Calculated properties

When Ti2Fe3Ga [P63/mmc] is calculated with PET-OMat-S (machine-learned potential), the volume is 13.2 Å³/atom.
We ran GGA-PBE on orthorhombic FeMnB [Fmmm, orthorhombic] and found that its volume is 9.0 Å³/atom.
We ran GGA-PBEsol on rhombohedral ordered ZnS0.25Se0.75 [R3m, rhombohedral] and found that its volume is 21.5 Å³/atom.
When klockmannite CuSe [P63/mmc] (+1% uniaxial strain along [0001]) is calculated with PET-OMAD-S (machine-learned potential), the volume is 19.5 Å³/atom. Experiment gives unstrained CuSe (P63/mmc) a volume of 19.31 Å³/atom (diffraction).
When cubic GaSb is calculated with LAK, the volume is 30.6 Å³/atom.
When rhombohedral SbFeNi2O6 [R3, rhombohedral] is calculated with GGA-PBE, the volume is 10.4 Å³/atom.
When LiNb2O5 [Cmmm] is calculated with optB88-vdW, the volume is 12.4 Å³/atom.
We ran GGA-PBEsol on orthorhombic Be2ZnF6 [C222, orthorhombic] ((001) biaxial strain, ε = +2.4%) and found that its volume is 15.2 Å³/atom.